C9H17NO6 (P21): calculated and measured properties

Volume
- calculated, r2SCAN+rVV10: 7.68 Å³/atom
- expt.: 8.29 Å³/atom (293 K, diffraction)